Calculated properties

InGaS3 (indium gallium sulfide) (P3m1) / G0W0 with spin-orbit coupling / calculated VBM–CBM gap 2.3 eV [expt.: InGaS3 (P61): band gap 2.73 eV (imaging spectroscopic ellipsometry)]
beta-antimony tribromide / r2SCAN+rVV10 / calculated VBM–CBM gap 3.3 eV
SiC (silicon carbide) (R-3m) / r2SCAN+rVV10 / calculated VBM–CBM gap 1.2 eV [expt.: SiC (6H, P63mc): band gap 2.9 eV (298 K)]
Ba2ZrTiS6 (P21/c) / HSE06 / calculated VBM–CBM gap 1.2 eV
Y2AlTaO7 (yttrium aluminum tantalum oxide) (P21) / HSE06 / calculated VBM–CBM gap 5.1 eV
TlLuS2 (thallium lutetium sulfide) (R-3m) / HSE06 / calculated VBM–CBM gap 1.8 eV
BaZnTe2O7 (Ama2) / DD-r2SCANH with spin-orbit coupling / calculated VBM–CBM gap 4.7 eV
NbP3O10 (P1) / r²SCAN / calculated VBM–CBM gap 3.9 eV